Computed values

FeNi9Pd2 (#123) by r²SCAN+rVV10 → magnetic moment 0.86 μB per atom
MnPtGe (#194) by PBEsol → magnetic moment 1.14 μB per atom; vs observed: MnPtGe (P-62c): saturation moment per atom = 1.1 μB (powder, 1.8 K, SQUID magnetometry)
VSn2PtS8 (P2/m) by r²SCAN+rVV10 → magnetic moment 0.08 μB per atom
Na2LiFeH6 (#164), up-up-down magnetic order by LDA (VWN) → magnetic moment 0.03 μB per atom
Mn23C6 (#225), P = 1.5 GPa by PBEsol (remark: doubtful: the cells may be in different spin or electronic states, so their differences needn't come from the stated change) → magnetic moment 0.37 μB per atom
Mn2CoS2O4 (#8) by LDA → magnetic moment 0.57 μB per atom
DyAgSe2 (R-3m) by PBEsol+U+SOC → magnetic moment 1.23 μB per atom
CaCrRh2 (#123), P = 3 GPa by WC → magnetic moment 0.49 μB per atom
MnCuNi2Al4 (#123) by r2SCAN → magnetic moment 0.36 μB per atom
VSe (Cmcm) by PBE0-1/3 → magnetic moment 0.00 μB per atom
Rh4CoSi2 (#166), ferromagnetic alignment by r2SCAN → magnetic moment 0.42 μB per atom
Ta5Fe (Cmmm), spins alternating (110) planes by r2SCAN → magnetic moment 0.00 μB per atom